Simulation summary

Task: estimate the SOGGA result for TaVIr2 (space group P4/mmm, No. 123) (superlattice with 1/1 periodicity).
Answer: volume 14 Å³/atom

Q: What does GGA-PBEsol give for wurtzite InAs (space group P63mc)?
A: The volume is 28 Å³/atom.
As measured, InAs (F-43m) has a volume of 27.79 Å³/atom (diffraction).